First-principles data

compound	space group	system	functional	remark	result	lab value
RuMnBe₄	P6₃mc	neutral Be on the Ru site (Be_Ru), supercell of 36 atoms	PBEsol	-	density of states within about 0.4 eV of the Fermi level 0.414 states/eV per atom; spin polarisation near the Fermi level 18.35 %; net spin moment of the cell 16.69 μB; largest spin moment on one atom 2.532 μB	-
(010) AlGaInP₃ surface	Cm	4.0 Å thin film	PBE	-	electron affinity 3.7 eV	-
fcc Pt	-	-	PBEsol	doubtful	density of states within about 0.4 eV of the Fermi level 1.486 states/eV per atom	-
Ti₂PbBaO₆	R3m	-	PBE	doubtful: the cell and its end members may not have kept one structure	energy of mixing from BaTiO3 and PbTiO3 in the R3m structure 1.656 meV/atom	-
β-Si3N4	P63/m	-	PBE	doubtful: it includes the strain energy of another functional's geometry	energy of formation -1.1 eV per atom	formation enthalpy = -828 kJ/mol, or -1.226 eV/atom (powder, 298.15 K, fluorine combustion calorimetry)
CsCl-type RhY	-	-	rev-vdW-DF2	-	density of states within about 0.2 eV of the Fermi level 0.525 states/eV per atom	-
CoNiSi4	Pmmn	-	LDA	-	density of states within about 0.4 eV of the Fermi level 0.193 states/eV per atom	-
(100) TiHfO₄ surface	Pmma	3.9 Å thin film	r²SCAN	-	mean distance to the nearest neighbour 1.903 Å; distance between the film's outermost nuclei 2.406 Å; shortest distance between two atoms 1.783 Å	-